Calculated properties

Q: What does HSE06 give for a neutral Au vacancy in Y4AuGaO [P21/m] (28-atom cell)?
A: The density of electronic states g(E) within roughly 0.4 eV on either side of the Fermi level is 0.352 states/eV per atom.

Q: What does r2SCAN give for Li4SrBi2 [R-3m]?
A: The computed smallest valence-to-conduction band gap at the same k-point is 1.281 eV.

Task: estimate the HSE06+D3(BJ) result for a 2D sheet of Zr₂Hf₃S₂Se₈ [Cm] (2-layer stack).
Answer: electron affinity χ 4.95 eV

Q: What does r2SCAN give for the (100) surface of Gd2BiO2 [I4/mmm] (5.8 Å film) (remark: doubtful)?
A: The work function is 2.86 eV.

Q: What does HSE06 give for a Sc atom occupying a Mn lattice site (Sc_Mn) in D019 Mn₃Ge (site fraction 1/18) (remark: doubtful: it includes the strain energy of another functional's geometry)?
A: The ΔE_sub is 1.99 eV.

Q: What does r2SCAN give for a Sn atom occupying a Ti lattice site (Sn_Ti) (site 1 of 3) in Ga₆Ti₁₀N [P-31m] (site fraction 1/20)?
A: The density of electronic states g(E) within roughly 0.4 eV on either side of the Fermi level is 0.830 states/eV per atom.

Task: estimate the PBEsol result for an As atom occupying a Sn lattice site (As_Sn) in SnCdK₂ [Cmcm] (site fraction 1/8) (remark: doubtful).
Answer: M_tot per cell 0.250 μB and largest on-site spin moment 0.013 μB

Task: estimate the SevenNet-l3i5 (machine-learned potential) result for a neutral C interstitial (Cᵢ) in ZrHfCS [P-3m1] (32-atom supercell, elemental reference states).
Answer: defect formation enthalpy ΔHf 2.16 eV

Q: What does mBEEF give for the (010) surface of ScZrGe4 [Amm2] (7.6 Å film)?
A: The computed E_gap is 0.00 eV.

Task: estimate the PBEsol result for SnCd₃Se₄ [I-42m].
Answer: average electron effective mass 0.30 m₀

Task: estimate the PET-MAD-S 1.6+D3(BJ) (machine-learned potential) result for a Rb atom occupying a Cs lattice site (Rb_Cs) in Zn₄CsAs₃ [P4/mmm] (site fraction 1/4).
Answer: ΔE_sub 0.13 eV

Q: What does HSE06 give for a Ge atom occupying an In lattice site (Ge_In) in InY₄S₂ [P2₁/m] (site fraction 1/4)?
A: The ΔE_sub is -0.52 eV.

Task: estimate the r2SCAN result for Zn substituting for Ru in B2 TiRu [Pm-3m] (1 in 16).
Answer: density of electronic states g(E) within roughly 0.4 eV on either side of the Fermi level 0.303 states/eV per atom

Task: estimate the HSE06 result for BeGeSb2 [I-42d].
Answer: average electron effective mass 0.26 m₀

Q: What does MACE-MPA-0 (machine-learned potential) give for InAu₅PdSb [Amm2]?
A: The formation energy from the elements is -0.11 eV per atom.

Task: estimate the PBEsol result for RhRuBaP₂ [I-4m2] (remark: without LO-TO splitting).
Answer: highest optical phonon frequency at Γ 401 cm^-1

Task: estimate the PBEsol+U result for an In atom occupying a Cu lattice site (In_Cu) in beta-CuCNS [R3m] (site fraction 1/8).
Answer: computed widest DOS gap near the Fermi level EF 2.665 eV and computed energy gap between occupied and unoccupied states 2.665 eV
When undoped CuCNS (beta, hexagonal (rhombohedral), R3m) is measured, the band gap is 3.6 eV (powder, UV-visible absorption).

Task: estimate the r2SCAN result for a neutral N interstitial (Nᵢ) in Al₃Cu₂Rh [P-3m1] (simulation box of 36 atoms).
Answer: density of electronic states g(E) within roughly 0.4 eV on either side of the Fermi level 0.257 states/eV per atom

Task: estimate the B1WC result for an As atom occupying a P lattice site (As_P) (site 1 of 2) in Cu₃P₂O₈ [R3] (site fraction 1/4) (remark: not the ground state).
Answer: computed energy gap between occupied and unoccupied states 2.593 eV, M_tot per cell 6 μB and largest on-site spin moment 0.706 μB

Q: What does r2SCAN give for a Pt atom occupying an Al lattice site (Pt_Al) (site 3 of 3) in Al₅W [P6₃22] (site fraction 1/30)?
A: The density of electronic states g(E) within roughly 0.4 eV on either side of the Fermi level is 0.222 states/eV per atom.

Task: estimate the rev-vdW-DF2 result for the (110) surface of Cs2TaBr6 [Fm-3m] (11.3 Å film).
Answer: density of electronic states g(E) within roughly 0.2 eV on either side of the Fermi level 1.268 states/eV per atom

Q: What does EAM (force field) give for a (10-11) slab of D019 AlTi₃ (13.5 Å thick film)?
A: The surface energy γ is 1.55 J m⁻².

Q: What does vdW-DF3-opt1 give for Mo substituting for Ti in TiNbSi [P31m] (1 in 9)?
A: The density of electronic states g(E) within roughly 0.4 eV on either side of the Fermi level is 0.787 states/eV per atom.

Task: estimate the SevenNet-l3i5 (machine-learned potential) result for Co3Pt2Ni4 [C2/m].
Answer: formation energy from the elements -0.06 eV per atom